bismuth oxyselenide (I4/mmm), +3% biaxial strain in the (110) plane; GGA-PBEsol; cell length a 3.901 Å; lattice parameter c 12.51 Å; mass density 9.232 g/cm^3; mean nearest-neighbor separation 2.519 Å; min. O–1NN distance 2.331 Å; d_max from O to its first coordination shell 2.331 Å; vs lab value: unstrained Bi2O2Se (body-centred tetragonal layered, I4/mmm): a = 3.89 Å (X-ray diffraction)